DFT results

formula	symmetry	system	theory	remark	volume [Å³/atom]	measured
Mg3CdTe2S2	Cmm2, orthorhombic	-	GGA-PBEsol	-	27.9	-
SrAl2S2Se2	Cccm, orthorhombic	-	r²SCAN	-	25.5	-
Sr3MgO	Pm-3m, cubic	-	MS0	-	30.4	-
Al3In5	Amm2, orthorhombic	-	HISS	-	22.9	-
fluorite-type SrCl2	Fm-3m	-2.4% biaxial strain in the (111) plane	PET-OMat-S+D3(BJ) (machine-learned potential)	-	27.6	unstrained SrCl2 (Fm-3m): volume 28.23 Å³/atom (diffraction)
P2Te5	Fdd2, orthorhombic	-	r²SCAN	doubtful: it relaxed to a cell whose proportions differ from the given one's by over 8%	43.2	-
Tl3Ga3SeS2Te3	P1, triclinic	at 2 GPa	rVV10	-	26.7	-
W2MoRu	Fm-3m, cubic	-	HSE06	-	15.1	-
CuGaGe	F-43m	-	vdW-DF3-opt2	-	16.5	-
Pt4CuAl3	P4/mmm, tetragonal	-	optB86b-vdW	-	14.3	-
NaLuO2	P63/mmc, hexagonal	at 6 GPa	r²SCAN	-	12.5	-
NaLa2TaO6	P21/c	+2% uniaxial strain along [100]	r²SCAN	-	14.0	-